First-principles data

1. Na2CaGeCl6 (R3), -2.25% biaxial strain in the (0001) plane: DFT (PBEsol) volume per atom 24.8 Å^3/atom
2. CdInAsS (R3m, #160): DFT (LDA) volume per atom 26.0 Å^3/atom
3. CdGaBiTe (R3m, #160): DFT (r2SCAN) volume per atom 33.6 Å^3/atom
4. W2MoSiC4 (P3m1, #156): PET-OMat-S (machine-learned potential) volume per atom 12.3 Å^3/atom
5. Zr2AgZn (P4/mmm): mBEEF volume per atom 19.0 Å^3/atom
6. SnGeSiO6 (P312, #149), (0001) in-plane biaxial strain of -4.5%: hybrid DFT (HSE06) volume per atom 9.0 Å^3/atom
7. CdSnAsSb (R3m, #160), +4.5% uniaxial deformation along [0001]: PET-OMat-S (machine-learned potential) volume per atom 34.0 Å^3/atom
8. Zr4C3P (Pm-3m, #221): DFT (LDA) volume per atom 13.8 Å^3/atom
9. HfTa2AlC4 (Pmmm, #47): PET-OMAD-S (machine-learned potential) volume per atom 10.9 Å^3/atom
10. BaRh2GaAs (I4mm, #107), (100) in-plane biaxial strain of -0.5%: DFT (PBEsol) volume per atom 20.3 Å^3/atom
11. Ca2InPN4 (Pmn21): MACE-MPA-0 (machine-learned potential) volume per atom 14.8 Å^3/atom
12. Cs2K2OI2 (I4/mmm): DFT (PBEsol) volume per atom 38.9 Å^3/atom
13. Fe3N2 (I4/mmm, #139): hybrid DFT (HSE06) (remark: not the ground state) volume per atom 10.4 Å^3/atom
14. ferroelectric LiTaO3 (R3c): DFT (LDA) volume per atom 10.2 Å^3/atom; vs lab value: volume 10.56 Å³/atom (diffraction)
15. IrRh3 (Pmmm, #47): r²SCAN+SOC volume per atom 13.8 Å^3/atom
16. 3R-molybdenum disulfide, +3% uniaxial deformation along [11-20]: DFT (LDA) volume per atom 17.2 Å^3/atom; vs lab value: unstrained MoS2 (R3m): volume 17.73 Å³/atom (diffraction)